Computed values

tetragonal MoSn2O6 (space group P42/mnm) by LAK → maximum site-projected spin moment 1.713 μ_B
GaP5 (space group Cc), at 6 GPa by DFT (LDA) → N(E) within ~0.4 eV of EF 0.259 states/eV per atom
hexagonal Pd2Al (space group P63/mmc) by SCAN+rVV10 → volume 14.2 Å³/atom
monoclinic Fe3Pt8 (space group C2/m) by DFT (r2SCAN) → mean distance between the platinum site and the 12 closest atoms 2.748 Å
orthorhombic ZnGeN2, +2.25% uniaxial deformation along [100] by DFT (r2SCAN) → lattice parameter a 5.576 Å, b lattice parameter 6.385 Å, c 5.177 Å, calculated density 5.984 g/cm3, avg. NN distance rNN 1.906 Å, shortest bond length from N to its first coordination sphere 1.858 Å; vs measured: ZnGeN2 (Pna21): a = 5.45 Å (powder, neutron diffraction, on the paper's own axes)
rhombohedral NaUN4 (space group R-3m) by DFT-PBEsol → N(E) within ~0.2 eV of EF 0.702 states/eV per atom
RuNi3Si2 (space group P-6m2) by PET-OMat-S (machine-learned potential) → formation enthalpy -0.38 eV per atom
triclinic CH3F2NOS (space group P-1), +2% (100) biaxial strain by rVV10 → volume 11.4 Å³/atom
monoclinic MgCdHg4S6 (space group Cm), +0.8% uniaxial deformation along [100] by DFT (r2SCAN) → hole conductivity effective mass (directional harmonic mean) 0.301 mₑ, total energy per atom referenced to zero strain 0.216 meV atom⁻¹, uniaxial stress (+ tensile, − compressive) 0.376 GPa
monoclinic K3NaAu2Sb2 (space group Pm) by SevenNet-0 (machine-learned potential) → volume 32.8 Å³/atom
trigonal NaMgAsI6 (space group P312) by DFT-PBEsol → calculated density 4.537 g/cm3, avg. NN distance rNN 2.898 Å, lattice parameter a 7.299 Å, c 7.010 Å, mean distance between the arsenic site and the 6 closest atoms 2.855 Å
trigonal Ga2Al4As3Sb3 (space group P3m1) by DFT-PBEsol → formation enthalpy -0.20 eV per atom
brannerite-type ZnV2O6 (space group C2/m) by vdW-DF-cx → hole conductivity effective mass (directional harmonic mean) 1.242 mₑ
monoclinic Ag4AlGaB2S8 (space group C2) by hybrid DFT (HSE06) → lattice parameter a 7.922 Å, b lattice parameter 9.556 Å, c 7.922 Å, calculated density 4.465 g/cm3, avg. NN distance rNN 2.134 Å, lattice angle β of the conventional cell 90.00 °
orthorhombic Bi2Se3, +1.5% [010] uniaxial strain, lateral dimensions fixed by DFT-PBEsol → calculated band gap Eg 0.88 eV; vs measured: unstrained Bi2Se3 (rhombohedral, R-3m): band gap 0.3 eV (single crystal)
tetragonal Sr2Ca2Sb2S (space group I4/mmm), +2.25% shear, axes [001] and [110] by GLLB-SC → hole conductivity effective mass (directional harmonic mean) 0.436 mₑ
orthorhombic CdPbAsSb (space group I212121) by DFT (r2SCAN) → volume 33.2 Å³/atom
tetragonal Co2AgCu3 (space group P4/mmm) by DFT (r2SCAN) → N(E) within ~0.2 eV of EF 0.454 states/eV per atom, spin polarization P close to the Fermi level -42.42 %, maximum site-projected spin moment 1.952 μ_B
tetragonal Ag2CuAl (space group P4/mmm) by DFT (r2SCAN) → N(E) within ~0.2 eV of EF 0.280 states/eV per atom, average Fermi velocity 11.87 10⁵ m/s, Voigt–Reuss–Hill shear modulus 34.91 GPa, Hill Young's modulus EH 95.53 GPa, stiffness matrix element C11 145.9 GPa, stiffness matrix element C12 110.4 GPa
zinc-blende InSb (space group F-43m), -0.8% (110) biaxial strain by hybrid DFT (HSE06) → calculated direct gap Eg,dir 0.376 eV, total energy per atom referenced to zero strain 1.608 meV atom⁻¹, mean biaxial stress (tension positive) -0.799 GPa; vs measured: unstrained InSb (cubic, F-43m): band gap 0.18 eV (300 K)
cubic IrRuO3 (space group Pm-3m) by BEEF-vdW (remark: doubtful) → net magnetization 0.34 μ_B/atom
tetragonal Cs2MnF4 (space group I4/mmm) by PBEsol+SOC → net magnetization 0.71 μ_B/atom
trigonal SrPb2Te3 (space group P-3m1), with the lattice vectors of SrSn2Te3 by hybrid DFT (HSE06) → calculated direct gap Eg,dir 1.663 eV, hole conductivity effective mass (directional harmonic mean) 0.229 mₑ, Voigt–Reuss–Hill shear modulus 25.57 GPa, Hill Young's modulus EH 64.96 GPa, stiffness matrix element C11 79.13 GPa, stiffness matrix element C12 23.27 GPa
cubic ZrIrCuIn (space group F-43m) by optPBE-vdW → formation enthalpy -0.43 eV per atom